First-principles data

- LiLaO2 (R-3m): DFT-PBEsol calculated lowest direct band-gap energy E_dir 4.332 eV
- TaNbN2 (P-6m2): RPBE near-Fermi-level density of states (DOS, window half-width ≈ 0.2 eV) 0.061 states/eV per atom
- Ti2NbVS8 (Pmmm), +4.5% shear, axes [010] and [100]: AM05 calculated E_gap 0.00 eV
- ordered MoSSe0.5Te0.5 (P3m1), ε_biax = +1% in the (0001) plane, all other strains zero: DFT (LDA) total energy per atom referenced to zero strain 2.945 meV atom⁻¹, mean biaxial stress (tension positive) 2.406 GPa
- AsScSe2Te (R3m): r2SCAN+D3(BJ) enthalpy of formation -0.82 eV/atom
- Nb4N (Pm-3m): DFT-PBE near-Fermi-level density of states (DOS, window half-width ≈ 0.2 eV) 0.947 states/eV per atom
- Ge2SnZrO6 (Fm-3m): DFT (r2SCAN) enthalpy of formation -1.63 eV/atom
- Na6S5O (P31m), -0.5% biaxial strain parallel to (0001): BLYP calculated lowest direct band-gap energy E_dir 0.791 eV
- ordered Zr0.4Ti0.6N (C2/m), +1% [001] uniaxial strain: PET-OMAD-S (machine-learned potential) cell volume per atom 10.4 Å³ per atom
- Ga (Im-3m): DFT (r2SCAN) near-Fermi-level density of states (DOS, window half-width ≈ 0.2 eV) 0.383 states/eV per atom, average Fermi velocity 17.48 10⁵ m/s, energy relative to the Cmce phase 174.3 meV atom⁻¹
- NaPd3 (I4/mmm), +3% biaxial strain in the (001) plane: DFT-PBEsol cell volume per atom 15.6 Å³ per atom
- ordered In0.25Ga0.25Al0.5N (I-4), -2.4% [100] uniaxial strain: PBE0@PBE calculated lowest direct band-gap energy E_dir 4.080 eV
- HfMoN2 (P-6m2), +1% biaxial strain parallel to (0001): DFT-PBE calculated E_gap 0.00 eV
- SrFe2P4O14 (P-1), ε_biax = +3% in the (001) plane, all other strains zero: DFT-PBEsol (remark: not the ground state) orientationally averaged effective hole mass (harmonic average) 1.678 mₑ, largest atomic spin magnetic moment 4.068 μB, total energy per atom referenced to zero strain 12.11 meV atom⁻¹, mean biaxial stress (tension positive) 5.486 GPa
- cubic strontium disilicide: DFT (r2SCAN) longitudinal wave speed cL in a polycrystal 5.681 km/s, S-wave velocity of the polycrystalline material 3.209 km/s, Debye temperature from elastic wave velocities 371.9 K; vs experiment: Debye temperature = 380 K (polycrystal, from elastic constants, quoted from Hashimoto et al.)
- cotunnite (PbCl2) (Pnma), +1.5% biaxial strain in the (010) plane: DFT (r2SCAN) length of lattice vector a 7.774 Å, b lattice parameter 4.487 Å, cell parameter along the c axis 9.301 Å, density ρ 5.693 g cm⁻³, mean NN distance 2.852 Å, shortest Cl nearest-neighbour distance 2.832 Å; vs experiment: PbCl2 (Pnma): a = 7.608, b = 4.525, c = 9.03 Å (on the paper's own axes); unstrained PbCl2 (Pnma): density = 5.85 g/cm³ (specific gravity)
- Na2PbSiO4 (Pmmm): PBE+D3(BJ) near-Fermi-level density of states (DOS, window half-width ≈ 0.2 eV) 0.196 states/eV per atom, modulus of rigidity (Hill average) 41.39 GPa, VRH Young's modulus 109.5 GPa
- HfZrVN3 (P3m1), -1.6% biaxial strain parallel to (0001): revTPSS (remark: doubtful) near-Fermi-level density of states (DOS, window half-width ≈ 0.2 eV) 0.480 states/eV per atom
- tin(IV) chloride (P2/c): PBE+D3(BJ) cell volume per atom 27.2 Å³ per atom
- BaPbSn2O6 (P4/mmm), +1% [100] uniaxial strain: DFT-PBEsol cell parameter along the c axis 8.185 Å, density ρ 8.095 g cm⁻³, mean NN distance 2.218 Å, shortest Sn nearest-neighbour distance 2.025 Å, d_max from Sn to its first coordination shell 2.074 Å, average strain perpendicular to the loading direction -0.242 %
- 2H epsilon-gallium selenide, +2.4% strain along the [11-20] axis, no transverse cell relaxation: HSE06@PBE calculated lowest direct band-gap energy E_dir 1.263 eV; vs experiment: unstrained GaSe (2H epsilon layered hexagonal, P-6m2): smallest direct gap = 2.02 eV (300 K, optical absorption)
- Co2Cu (I4/mcm): WC magnetization M 1.10 μB per atom
- D03 triiron aluminide: r2SCAN+rVV10 near-Fermi-level density of states (DOS, window half-width ≈ 0.2 eV) 0.904 states/eV per atom, average Fermi velocity 3.140 10⁵ m/s, spin polarisation near the Fermi level -60.74 %, largest atomic spin magnetic moment 2.496 μB; vs experiment: ordered moment = 2.14 μB (D03, for Fe, the other Fe site, not Fe1)
- tin carbide (R-3m): DFT-PBEsol near-Fermi-level density of states (DOS, window half-width ≈ 0.2 eV) 0.141 states/eV per atom